| formula | space group | theory | remark | volume [Å³ per atom] | experiment |
|---|---|---|---|---|---|
| Rb2PbZnF6 | Fm-3m, cubic | DFT (LDA) | - | 16 | - |
| NbIn | P21/m | DFT (r2SCAN) | - | 20 | - |
| InGa2P3 | P3m1, trigonal | PET-MAD-S 1.6+D3(BJ) (machine-learned potential) | - | 22 | - |
| Cr3Rh | Pm-3m | DFT (r2SCAN) | - | 12 | - |
| KLaBaF6 | P3, trigonal | DFT (r2SCAN) | doubtful | 16 | - |
| AgAuSe | P2_1/m, monoclinic | PET-OMat-S+D3(BJ) (machine-learned potential) | doubtful: it relaxed to a cell whose proportions differ from the given one's by over 8% | 23 | - |
| beta-cristobalite AlPO4 | F-43m, cubic | BLYP | - | 18 | AlPO4 (P3121): volume 12.89 Å³/atom (diffraction) |
| stannite Cu2HgSiTe4 | - | DFT-PBEsol | - | 27 | - |
| ReAlSn | P4/nmm, tetragonal | DFT (r2SCAN) | - | 17 | - |
| SrHfN2 | P4/nmm, tetragonal | PET-OMat-S (machine-learned potential) | - | 17 | - |
| YTeCl | P4/nmm, tetragonal | MS2 | - | 25 | - |
| Ti2WC2Si | P3m1, trigonal | PET-MAD-S 1.6 (machine-learned potential) | - | 12 | - |